Calculations on O substituting for N (site 2 of 4) in Mg2GeSiN4 [Pc] (1 in 16) with revTPSS (remark: doubtful: it includes the strain energy of another functional's geometry) yield a ΔE_sub of -0.6 eV.

Experimentally, GeSe (Pnma) has an electron affinity of 4.27 eV (ionisation energy less the band gap). Calculations on a sheet of alpha-GeSe [Pnma] (2 layers) with DFT (LDA) yield an electron affinity of 3.8 eV.

Calculations on a neutral O vacancy (site 2 of 3) in GeSi3O8 [Cmmm] (24-atom cell, from the pure elements) with DFT (LDA) (remark: doubtful: it includes the strain energy of another functional's geometry) yield a formation energy E_f of 7.1 eV.

With WC, we obtain for titanium monosilicide (TiSi) [Cmmm] a density of electronic states g(E) within roughly 0.2 eV on either side of the Fermi level of 0.538 states/eV per atom.

With WC, we obtain for a neutral Bi interstitial in NaBi [P4/mmm] (32-atom cell, Bi-rich) (remark: doubtful: it includes the strain energy of another functional's geometry) a formation energy E_f of 2.2 eV.

With DFT (LDA), we obtain for the (11-20) CdPbSeTe surface [R3m] (8.7 Å thick) an ionization potential (IP) of 5.3 eV.

With DFT-PBEsol, we obtain for WSiGe [Pmmn] a unit cell dimension a of 3.252 Å, a b lattice parameter of 8.008 Å, a cell length c of 6.530 Å, a density ρ of 11.12 g/cm³, a mean nearest-neighbour distance of 2.624 Å and a minimum distance between any two atoms of 2.599 Å.

Calculations on FeSc6Sb2 [P-62m] with DFT-r2SCAN yield a density of electronic states g(E) within roughly 0.4 eV on either side of the Fermi level of 0.888 states/eV per atom.

Calculations on RuAlSc2 [P4/mmm] with DFT-r2SCAN yield a Debye temperature ΘD from the average sound velocity of 454.1 K.

Calculations on the (100) surface of AlPb [C2/m] (10.6 Å film) with BLYP yield a density of electronic states g(E) within roughly 0.2 eV on either side of the Fermi level of 0.598 states/eV per atom.

With DFT-PBE, we obtain for the (010) surface of Bi3SbSe3Te3 [Cm] (4.2 Å film) (remark: doubtful: it includes the strain energy of another functional's geometry) an E_surf of 0.3 J m-2.

Calculations on In2Fe9GeC3 [P-3m1] with DFT-PBE yield a density of electronic states g(E) within roughly 0.4 eV on either side of the Fermi level of 0.918 states/eV per atom, a spin polarization near the Fermi level of -22.89 % and a max. atomic spin moment ms of 1.464 μB.